First-principles data

Formula & Space group & System & Method & Remark & Volume [Å³/atom] & experiment \\
\hline
In3GaP4 & R3m & - & PBEsol & - & 24.1 & - \\
Al2CS & R3m & - & LDA & doubtful & 15.0 & - \\
K4P3 & Cmcm & - & PBE & - & 31.0 & volume 29.86 Å³/atom (diffraction) \\
Co6HfZr2Si6 & C2/m & - & r2SCAN & - & 13.2 & - \\
MgCdSe2 & R3m & - & PBE & - & 28.3 & - \\
NiSiC & F-43m & - & PBE & - & 10.8 & - \\
body-centered tetragonal zinc monoxide & - & - & PBE+D3(BJ) & - & 12.6 & ZnO (P63mc): volume 11.80 Å³/atom (diffraction) \\
CdZnGa4O8 & C2/m & -1% isotropic strain within the (001) plane & PBE & - & 11.2 & - \\
In4Se3 & Pnnm & +2.4% biaxial strain in the (001) plane & PET-OMAD-S (machine-learned potential) & - & 27.8 & - \\
NaBiH6 & R-3 & - & PBE & doubtful & 13.9 & - \\
Sb2SiWO8 & Pm & - & rev-vdW-DF2 & - & 15.6 & - \\
MgTiS3 & P1 & - & r2SCAN & - & 20.0 & - \\
GeSi7 & P-43m & -1.5% biaxial strain in the (001) plane & LDA & - & 19.7 & - \\
manganese aluminum (MnAl) & Pm-3m & - & PBE & - & 12.8 & - \\
WMoS2Se2 & P-6m2 & -1.5% isotropic strain within the (0001) plane & PBE+D3(BJ) & - & 18.1 & - \\
hexagonal-diamond germanium & - & - & PBE & - & 24.0 & Ge (Fd-3m): volume 22.63 Å³/atom (diffraction) \\
Ti9Nb & P-6m2 & -3% uniaxial strain along [0001] & GFN1-xTB (tight binding) & - & 16.9 & - \\
MgZnCl4 & P-4m2 & +1% uniaxial deformation along [110] & r2SCAN+D3(BJ) & - & 24.5 & - \\
LiNaCl2 & R-3m & at 9 gigapascals & PBEsol & - & 15.8 & - \\
fluorite-type AuGa2 & - & - & CHGNet 0.3.0 (machine-learned potential) & - & 20.0 & volume 18.57 Å³/atom (diffraction) \\
TaW5Mo2 & Pm & +2% isotropic strain within the (010) plane & MACE-MPA-0 (machine-learned potential) & - & 16.5 & - \\
TiAgCoAl & P4mm & - & MACE-MPA-0 (machine-learned potential) & - & 14.6 & - \\
SiGe & Pmma & at 6 GPa & PBEsol+D3(BJ) & - & 19.7 & - \\
ZrTiSi2O8 & P321 & ordering with P321 symmetry, 0% of pairs unlike & MACE-MPA-0 (machine-learned potential) & - & 20.0 & - \\
AuSn2 & Pbca & +0.75% biaxial strain in the (001) plane & PET-MAD-S 1.6 (machine-learned potential) & - & 25.0 & unstrained AuSn2 (Pbca): volume 23.72 Å³/atom (diffraction) \\
beryllium dichloride (BeCl2) & P-3m1 & - & CHGNet 0.3.0+D3(BJ) (machine-learned potential) & - & 17.3 & BeCl2 (Ibam): volume 22.58 Å³/atom (diffraction) \\
Ni2GeO4F2 & Pnma & - & CHGNet 0.3.0 (machine-learned potential) & - & 11.1 & - \\
rock-salt CaSe & Fm-3m & at 0.5 GPa & r2SCAN+D4 & - & 25.6 & - \\
TaVSi4 & P2 & +2% isotropic strain within the (001) plane & LDA & - & 13.6 & - \\
CdTaVO6 & P-1 & - & LDA & - & 12.2 & - \\
YSc7N8 & P4/mmm & - & PBEsol & - & 11.6 & - \\
Ga4PAsSb2 & Pm & - & PBEsol & - & 25.0 & - \\